Simulation summary

Crystal	Symmetry	System	Method	Remark	Result	measured
Ga6O11Sr2	#58	-	r²SCAN	-	self-trapping energy E_ST of a hole 1.011 eV; hole polaron level above the VBM 2.27 eV	-
Ba2ScPaO6	Fm-3m	-	r²SCAN	-	computed bandgap energy 3.82 eV	-
SrGa2	P6/mmm	-	r2SCAN+rVV10	-	equilibrium crystal shape (ECS) elongation 1; degree of flatness of the equilibrium particle shape 1.06; average surface energy γ_avg of the Wulff particle 0.985 J/m^2; formation energy at a particle size of 5 nm -0.402 eV per atom; sphericity (Wulff construction) 0.92	-
Al6Lu17O36V	#1	(100)-oriented surface	r²SCAN	may be polar	specific surface energy 1.76 J/m^2	-
TiBe8Sn7As16	I-4	(102) surface	r²SCAN	may be polar	specific surface energy 0.89 J/m^2	-
N6Sr5Ti2	#2	-	r²SCAN	-	calculated density 4.50 g cm⁻³; ΔE vs. competing phases -15 meV per atom; cohesive energy per atom 4.92 eV per atom	-
InNi6Si	#123	-	r²SCAN	the magnetic order is undecided	largest atomic magnetic moment 0.45 Bohr magnetons; magnetic polarization J 0.00 T; magnitude of the spin polarisation of the Fermi-level density of states 0.00 %; E(lowest non-FM order) − E(FM) -1 meV per magnetic atom	-
Ba3O4P2Se4	#2	(001)-oriented surface	r²SCAN	-	specific surface energy 0.21 J/m^2	-
monazite-type praseodymium phosphate	-	-	r2SCAN+rVV10	-	formation energy per atom -3.30 eV per atom	formation enthalpy = -1983 kJ/mol (powder, 298 K, oxide melt solution calorimetry)
Bi3CuZr5	#193	(10-10)-oriented surface	r²SCAN	-	specific surface energy 1.03 J/m^2	-
InMgSc3	#63	-	r²SCAN	-	modulus of elasticity in shear 34 GPa; Young's modulus 86 GPa	-
stannite-type Cu2GeHgS4	-	(001)-oriented surface	the study of adsorption in HSE06+D4 (starting from r2SCAN's structures)	-	CO adsorption energy (HSE06+D4) -0.55 eV	-